First-principles data

At the PBE level, Ni3Sb (space group P63/mmc, No. 194) shows a density of 9.501 g cm⁻³, a mean nearest-neighbour (NN) spacing of 2.598 Å, an a-axis length of 5.301 Å, a unit cell dimension c of 4.277 Å and a shortest Ni nearest-neighbor distance of 2.581 Å.

According to PBE, Ti2AuCu (space group P4mm, No. 99) has an electronic DOS in a window of about ±0.2 eV centered on the Fermi energy of 0.578 states/eV per atom and a mean Fermi velocity ⟨v_F⟩ of 3.784 10⁵ m/s.

At the PBEsol level, GaAl2As3 (space group Imm2) (+2% biaxial strain in the (001) plane) shows an electron effective mass m* of 0.08 m₀.

At the PBE level, SnSi3 (space group P-4m2, No. 115) (+1% biaxial strain parallel to (110)) shows an a-axis length of 4.067 Å, a unit cell dimension c of 5.848 Å, a density of 3.485 g cm⁻³, a mean nearest-neighbour (NN) spacing of 2.465 Å, a min. Sn–1NN distance of 2.592 Å and a distance from Sn to its farthest first-shell neighbor of 2.592 Å.

According to PBEsol, BaCaTi2O6 (space group P4/mmm, No. 123) (+1.5% biaxial strain in (001), no Poisson relaxation) (remark: doubtful) has a hole conductivity effective mass (directional harmonic mean) of 1.157 m₀.

At the PET-MAD-S 1.6 (machine-learned potential) level, C5Ge3Si2 (space group Cm, No. 8) (remark: without LO-TO splitting) shows a highest Γ-point phonon frequency of 879 cm^-1.

According to PET-MAD-S 1.6 (machine-learned potential), Li2HfWSe6 (space group R3, No. 146) has a mean atomic volume of 22 Å³/atom.

In experiments on HfRu (Pm-3m), the volume is 16.90 Å³/atom (diffraction). At the PBEsol level, B2 HfRu shows a mean atomic volume of 16 Å³/atom.

According to MS2, Al4P2AsSb (space group Pmm2) has a calculated min. direct gap of 1.035 eV.

According to MACE-MPA-0 (machine-learned potential), NbZr3O8 (space group Pmmm) (remark: without LO-TO splitting) has a highest Γ-point phonon frequency of 637 cm^-1.

At the LDA level, Cu15Al4 (space group P4/mmm, No. 123) shows a mean atomic volume of 12 Å³/atom.

According to PBEsol, a 2D sheet of BaSb2Te4 has an E_vac − E_VBM of 5.3 eV.

In experiments on RbCl (Fm-3m), the highest zone-centre phonon is 118 cm⁻¹ (film, far-infrared transmission). At the MACE-MPA-0 (machine-learned potential) level, NaCl-type RbCl (lattice parameters set to KCl values) (remark: without LO-TO splitting) shows a highest Γ-point phonon frequency of 132 cm^-1.

According to LDA, SnZrO3 (space group P4mm, No. 99) has a hole conductivity effective mass (directional harmonic mean) of 0.529 m₀.

At the PBEsol level, ScNbC2 (space group R-3m, No. 166) (+0.5% biaxial strain parallel to (0001)) shows an a-axis length of 3.191 Å, a unit cell dimension c of 15.73 Å, a density of 5.812 g cm⁻³, a mean nearest-neighbour (NN) spacing of 2.241 Å, a min. C–1NN distance of 2.220 Å and a distance from C to its farthest first-shell neighbor of 2.304 Å.

At the r2SCAN+D4 level, AuInO2 (space group P4mm) shows an electronic DOS in a window of about ±0.2 eV centered on the Fermi energy of 0.538 states/eV per atom and a mean Fermi velocity ⟨v_F⟩ of 2.253 10⁵ m/s.